Calculated properties

## Ga₂AlNAs₂ [I4̄m2, no. 119]
PET-OMat-S (machine-learned potential) results
ΔHf: -0.20 eV atom⁻¹

## zinc silicon nitride [R3m, no. 160], (0001) biaxial strain, ε∥ = +1.5%, ε⊥ = 0
PBE+D3(BJ) results
average nearest-neighbor distance: 1.793 angstrom
shortest center-to-vertex distance in the Si coordination polyhedron: 1.660 angstrom
longest center-to-vertex distance in the Si coordination polyhedron: 1.660 angstrom

## AgAl₆ [R3̄, no. 148]
EAM (force field) results
remark: without LO-TO splitting
maximum zone-center phonon frequency (no LO-TO splitting): 270 cm-1

## Ti₂HfCN₂ [I4/mmm, no. 139]
GGA-PBEsol results
D(E) averaged from about 0.2 eV below to about 0.2 eV above EF: 0.367 states/eV per atom
Hill-averaged shear modulus GH: 195.7 GPa
aggregate Young's modulus Y (VRH): 474.1 GPa
C11: 499.3 GPa
C12: 173.1 GPa
C13: 120.5 GPa

## Rh [Fm-3m], at 20 GPa
GGA-PBEsol results
cell volume per atom: 12.8 Å^3/atom
experiment: Rh (Fm-3m) at ambient pressure: volume 13.75 Å³/atom (diffraction)

## CdCl2-type CdBr2 [R-3m], +2.4% biaxial strain in the (0001) plane
HSE06@PBE results
computed minimum direct band gap: 3.665 eV
experiment: unstrained CdBr2 (R-3m): band gap 4.5 eV

## rutile zinc fluoride, under an applied pressure of 9 GPa
PET-MAD-S 1.6 (machine-learned potential) results
cell volume per atom: 10.8 Å^3/atom
experiment: ZnF2 (P42/mnm) at ambient pressure: volume 11.56 Å³/atom (diffraction)

## 3C-silicon carbide, ε_[110] = -1.6%, uniaxial
MACE-MPA-0 (machine-learned potential) results
cell volume per atom: 10.4 Å^3/atom
experiment: unstrained SiC (F-43m): volume 10.35 Å³/atom (diffraction)

## Ta₂NbCN₂ [P3m1, no. 156]
GGA-PBEsol results
remark: without LO-TO splitting
maximum zone-center phonon frequency (no LO-TO splitting): 682 cm-1

## GaB₃P₄ [P4̄3m, no. 215]
PET-MAD-S 1.6 (machine-learned potential) results
isotropic aggregate VP: 9.163 km/s
transverse acoustic velocity vT in polycrystalline form: 5.693 km/s
ΘD (elastic): 782.7 K

## B₄AsN₃ [P4̄3m, no. 215]
HSE06+D3(BJ) results
computed energy band gap: 1.54 eV

## CsCl-type BePd
GGA-PBE results
ΘD (elastic): 411.9 K

## fluorite-type AuIn₂
PBE+D3(BJ) results
D(E) averaged from about 0.2 eV below to about 0.2 eV above EF: 0.342 states/eV per atom
mean carrier speed at the Fermi energy: 11.54 10⁵ m/s

## rhombohedral antimony, under an applied pressure of 1 GPa
PBE+D3(BJ) results
remark: doubtful
D(E) averaged from about 0.2 eV below to about 0.2 eV above EF: 0.092 states/eV per atom

## Ti₂RuCu [P4/mmm, no. 123]
GGA-PBEsol results
D(E) averaged from about 0.2 eV below to about 0.2 eV above EF: 0.957 states/eV per atom
mean carrier speed at the Fermi energy: 2.673 10⁵ m/s
Hill-averaged shear modulus GH: 67.77 GPa
aggregate Young's modulus Y (VRH): 180.8 GPa
C11: 284.9 GPa
C12: 146.4 GPa

## Ba3SrS4 [Pm-3m]
r2SCAN meta-GGA results
computed energy band gap: 2.60 eV